orthorhombic Ba4NiBiO8 (No. 65) (uniaxial strain ε = +1.5% along [001]) was studied in PBEsol+DMFT, where its maximum long-time d-shell magnetic moment in the paramagnetic phase equals 0.611 Bohr magnetons, its maximum instantaneous local moment of a d shell equals 1.312 Bohr magnetons and its mass enhancement m*/m equals 2.415.

Within r²SCAN, orthorhombic Rh2Ni3 (No. 71) (remark: doubtful) is found to have a total magnetic moment per atom of 0.85 Bohr magnetons per atom.

Within PET-OMat-S (machine-learned potential), orthorhombic MgV2O4 (No. 63) is found to have a volume per atom of 10.2 Å^3/atom. Experimentally, MgV2O4 (Fd-3m) has a volume of 10.66 Å³/atom (diffraction).

tetragonal Ag2ZnSiTe4 (No. 82) was studied in GGA-PBEsol, where its CBM effective mass equals 0.07 m₀.

WC-type ruthenium monoboride was studied in r²SCAN, where its R(589 nm) equals 43.06 %, its index of refraction at 589 nm equals 3.358, its extinction coefficient at 589 nm equals 2.144, its index of refraction at 193 nm equals 2.381 and its extinction coefficient at 193 nm equals 2.095.

Within GGA-PBEsol, ThBi (R-3m) is found to have an electronic DOS in a window of about ±0.4 eV centered on the Fermi energy of 1.129 states/eV per atom.

Within WC, NpPd2Si2 (I4/mmm) is found to have an electronic DOS in a window of about ±0.4 eV centered on the Fermi energy of 1.601 states/eV per atom and a maximum atom-resolved spin moment of 3.430 Bohr magnetons.

tetragonal CoNi2Ga3 (No. 123) was studied in PBEsol+DMFT, where its computed bandgap equals 0.00 eV.

Within GGA-PBEsol, Sr2MnGa2O6 (R-3m) (at 5 GPa) is found to have a volume per atom of 13.3 Å^3/atom.

Within HSE06, trigonal MoSbF6 (No. 143) (remark: not the ground state) is found to have a total magnetic moment per atom of 0.38 Bohr magnetons per atom.

rhombohedral CaLa2RhO6 (No. 148) was studied in r²SCAN, where its electronic DOS in a window of about ±0.2 eV centered on the Fermi energy equals 0.493 states/eV per atom, its spin polarisation of the electronic states near the Fermi level equals -99.55 % and its maximum atom-resolved spin moment equals 0.573 Bohr magnetons.

Within WC, monoclinic Zn2MoO4 (No. 15) (uniaxial strain ε = -1.2% along [010]) is found to have a computed min. direct gap of 0.644 eV.

Zr2MnIn (P4/mmm) was studied in GGA-PBEsol, where its volume per atom equals 18.6 Å^3/atom.

CaIn2Te4 (I422) (-4.5% biaxial strain in the (001) plane) was studied in GGA-PBEsol, where its volume per atom equals 30.2 Å^3/atom.

orthorhombic VCo2 (No. 71) was studied in WC, where its electronic DOS in a window of about ±0.2 eV centered on the Fermi energy equals 1.414 states/eV per atom, its ⟨v_F⟩ equals 2.405 10⁵ m/s, its spin polarisation of the electronic states near the Fermi level equals -36.18 % and its maximum atom-resolved spin moment equals 0.782 Bohr magnetons.

Within r²SCAN, a 2D sheet of niobium(IV) sulfide (+2% in-plane uniaxial strain perpendicular to the shortest lattice vector) is found to have an electronic DOS in a window of about ±0.2 eV centered on the Fermi energy of 0.636 states/eV per atom, a strain energy of 3.031 meV atom⁻¹ and a σ_2D (uniaxial, tensile positive) of 1.646 N/m.

rhombohedral ordered In0.8Al0.2P0.8Sb0.2 (No. 160) was studied in GGA-PBEsol, where its formation enthalpy equals -0.19 eV/atom.

tetragonal Cu2InBTe4 (No. 82) was studied in SevenNet-0 (machine-learned potential), where its polycrystalline shear modulus in the Voigt-Reuss-Hill approximation equals 12.86 GPa, its E_VRH equals 35.63 GPa, its C11 equals 62.35 GPa, its C12 equals 44.85 GPa, its C13 equals 46.64 GPa and its C33 equals 66.01 GPa.

Within HSE06+BSE, monoclinic C14H24Si2 (No. 12) (under an applied pressure of 1.5 GPa) is found to have a binding energy E_b of the lowest-energy direct exciton of 2.159 eV and a RI at 589 nm (incl. excitons) of 1.810.

Within LDA, K2TeCl4I2 (I4/mmm) (remark: without LO-TO splitting) is found to have a highest-frequency Γ mode without LO–TO splitting of 287 cm⁻¹.

Within GGA-PBEsol, orthorhombic ordered PbZr0.5Ti0.5O3 (No. 25) ((001) biaxial strain, ε = +0.75%) (remark: without LO-TO splitting) is found to have a highest-frequency Γ mode without LO–TO splitting of 702 cm⁻¹.

Within HSE06, orthorhombic CsInZnSe2 (No. 67) is found to have a computed bandgap of 0.52 eV.

Within HSE06, tetragonal ditantalum boride (No. 140) (uniaxial strain ε = +3% along [100]) is found to have a computed bandgap of 0.00 eV. As measured, unstrained Ta2B (C16 (Al2Cu type), I4/mcm) has a band gap of 0 eV (a metal, no gap).

Within HSEsol, hexagonal TaMnPd6 (No. 187) is found to have a computed bandgap of 0.00 eV.

monoclinic Mg3CrN4 (No. 12) was studied in r²SCAN, where its computed min. direct gap equals 1.536 eV.

Within HISS, AgNSiO (Cmcm) is found to have a computed bandgap of 0.00 eV.

Within PET-OMat-S (machine-learned potential), ThSi2-type YSi2 (I41/amd) (+3.6% biaxial strain in the (001) plane, other dimensions held) is found to have a strain energy of 25.27 meV atom⁻¹ and a mean biaxial stress (tension positive) of 5.319 GPa.

Within GGA-PBEsol, tetragonal ordered Cd0.5Hg0.5S (No. 123) is found to have a θ_D from elastic constants of 236.1 K.

Within GGA-PBEsol, tetragonal HgSnBi (No. 107) is found to have a formation enthalpy of 0.03 eV/atom.

Within N12-SX, orthorhombic Ca3SnF2 (No. 63) (under an applied pressure of 1 GPa) is found to have a computed bandgap of 1.37 eV.

Within MVS, CBrN (R3m) is found to have a directional harmonic mean hole mass ⟨1/m_h*⟩⁻¹ of 1.907 m₀.

Within HSE06, AgZnIn2 (R-3m) (-2.4% biaxial strain in the (0001) plane) is found to have a volume per atom of 20.2 Å^3/atom.